Calculated properties

LaCd2 (space group P6/mmm) by r2SCAN (remark: without LO-TO splitting) => highest-frequency Γ mode without LO–TO splitting 133 cm^-1
AgIn (space group P$\bar{6}$m2), +1.5% uniaxial strain along [11-20] by PET-MAD-S 1.6 (machine-learned potential) (remark: without LO-TO splitting) => highest-frequency Γ mode without LO–TO splitting 144 cm^-1
Mn$_{3}$Fe$_{3}$Ni$_{2}$ (space group P4mm) by MEAM (force field) (remark: without LO-TO splitting) => highest-frequency Γ mode without LO–TO splitting 246 cm^-1
cubic trisodium bismuthide by PET-OMat-S (machine-learned potential) (remark: without LO-TO splitting) => highest-frequency Γ mode without LO–TO splitting 147 cm^-1
Ti$_{5}$SnN$_{6}$ (space group C2/m) by PBE (remark: without LO-TO splitting) => highest-frequency Γ mode without LO–TO splitting 571 cm^-1
ordered Mg$_{0.25}$Zn$_{0.75}$O (space group Amm2) by PBEsol (remark: without LO-TO splitting) => highest-frequency Γ mode without LO–TO splitting 545 cm^-1
fluorite-type zirconium(II) hydride by PET-OMat-S (machine-learned potential) (remark: without LO-TO splitting) => highest-frequency Γ mode without LO–TO splitting 1211 cm^-1
CuAu-type In$_{0.5}$Ga$_{0.5}$P by PET-OMAD-S+D3(BJ) (machine-learned potential) (remark: without LO-TO splitting) => highest-frequency Γ mode without LO–TO splitting 345 cm^-1; vs observed: In0.5Ga0.5P (alloy, F-43m): highest zone-centre phonon = 372 cm⁻¹ (infrared transmission)
Zr3Si3N8 (space group Imm2) by PET-OMat-S+D3(BJ) (machine-learned potential) (remark: without LO-TO splitting) => highest-frequency Γ mode without LO–TO splitting 876 cm^-1
K2Li2GeSe4 (space group Fddd) by PBE (remark: without LO-TO splitting) => highest-frequency Γ mode without LO–TO splitting 393 cm^-1
GaTlSe$_{2}$ (space group R$\bar{3}$m) by PBEsol (remark: without LO-TO splitting) => highest-frequency Γ mode without LO–TO splitting 196 cm^-1
Ge5Si3 (space group P3m1), -3.6% uniaxial strain along [0001] by PET-OMat-S (machine-learned potential) (remark: without LO-TO splitting) => highest-frequency Γ mode without LO–TO splitting 465 cm^-1
LiAgCl$_{2}$ (space group R$\bar{3}$m) by SevenNet-l3i5 (machine-learned potential) (remark: without LO-TO splitting) => highest-frequency Γ mode without LO–TO splitting 253 cm^-1
GaInN2 (space group P-4m2), at 1.5 GPa by PBEsol (remark: without LO-TO splitting) => highest-frequency Γ mode without LO–TO splitting 621 cm^-1
cubic SrTiO3 (space group Pm-3m), +1.6% uniaxial strain along [111], other dimensions held by rigid-ion Morse (force field) (remark: without LO-TO splitting) => highest-frequency Γ mode without LO–TO splitting 686 cm^-1; vs observed: unstrained SrTiO3 (cubic perovskite, Pm-3m): highest zone-centre phonon = 546 cm⁻¹ (earlier experimental reports)
Sn2GeSi (space group P21/m) by PBEsol (remark: without LO-TO splitting) => highest-frequency Γ mode without LO–TO splitting 365 cm^-1
ordered Sn$_{0.125}$Si$_{0.875}$ (space group P$\bar{4}$3m), -1% biaxial strain in the (001) plane by PET-OMAD-S (machine-learned potential) (remark: without LO-TO splitting) => highest-frequency Γ mode without LO–TO splitting 484 cm^-1
LiCa$_{3}$MgB$_{3}$N$_{6}$ (space group R$\bar{3}$m) by r2SCAN (remark: without LO-TO splitting) => highest-frequency Γ mode without LO–TO splitting 1791 cm^-1
InGaO$_{3}$ (space group R3c), +1.6% uniaxial strain along [11-20] by r2SCAN (remark: without LO-TO splitting) => highest-frequency Γ mode without LO–TO splitting 651 cm^-1
CuAu-ordered Al$_{0.5}$Ga$_{0.5}$As (space group P$\bar{4}$m2) by GFN1-xTB (tight binding) (remark: without LO-TO splitting) => highest-frequency Γ mode without LO–TO splitting 328 cm^-1
ZnAl (space group R$\bar{3}$m) by PBE (remark: without LO-TO splitting) => highest-frequency Γ mode without LO–TO splitting 268 cm^-1
Ti3W3Al2C4 (space group P3m1) by MACE-MPA-0 (machine-learned potential) (remark: without LO-TO splitting) => highest-frequency Γ mode without LO–TO splitting 699 cm^-1
ZnO (zinc(II) oxide) (space group F$\bar{4}$3m), +3.6% shear strain between [001] and [110] by LDA (remark: without LO-TO splitting) => highest-frequency Γ mode without LO–TO splitting 406 cm^-1; vs observed: unstrained ZnO (P63mc): highest zone-centre phonon = 551.7 cm⁻¹ (single crystal, 10 K, inelastic neutron scattering)
InGa$_{2}$N$_{3}$ (space group Imm2) by MACE-MPA-0+D3(BJ) (machine-learned potential) (remark: without LO-TO splitting) => highest-frequency Γ mode without LO–TO splitting 659 cm^-1
hcp Fe (space group P63/mmc), +1.5% biaxial strain in the (0001) plane, other dimensions held by PBEsol (remark: without LO-TO splitting) => highest-frequency Γ mode without LO–TO splitting 329 cm^-1
Nb$_{3}$Mo$_{3}$CuAl (space group Pmm2) by PET-OMat-S (machine-learned potential) (remark: without LO-TO splitting) => highest-frequency Γ mode without LO–TO splitting 330 cm^-1
ordered Ge$_{0.125}$Si$_{0.875}$C (space group P3m1) by GFN1-xTB (tight binding) (remark: without LO-TO splitting) => highest-frequency Γ mode without LO–TO splitting 778 cm^-1
2H graphite (carbon), +2.25% shear strain between [1-100] and [11-20] by vdW-DF-cx (remark: without LO-TO splitting) => highest-frequency Γ mode without LO–TO splitting 1610 cm^-1; vs observed: unstrained C (P63/mmc): highest zone-centre phonon = 1338 cm⁻¹ (polycrystal, UV Raman)
Pt3Al (space group Pm-3m), on the lattice of Pt3Ni by PBE (remark: without LO-TO splitting) => highest-frequency Γ mode without LO–TO splitting 227 cm^-1
PtTe$_{2}$ (platinum ditelluride), nanosheet by PBEsol (remark: without LO-TO splitting) => highest-frequency Γ mode without LO–TO splitting 183 cm^-1
In$_{3}$Al$_{3}$AsSb$_{5}$ (space group Pm) by PET-OMAD-S (machine-learned potential) (remark: without LO-TO splitting) => highest-frequency Γ mode without LO–TO splitting 325 cm^-1
ordered Ge$_{0.25}$Si$_{0.75}$ (space group P3m1), +3% biaxial strain in the (0001) plane, other dimensions held by GFN1-xTB (tight binding) (remark: without LO-TO splitting) => highest-frequency Γ mode without LO–TO splitting 383 cm^-1; vs observed: Ge0.25Si0.75 (diamond-type random alloy, Fd-3m): highest zone-centre phonon = 502 cm⁻¹ (film, 300 K, Raman scattering)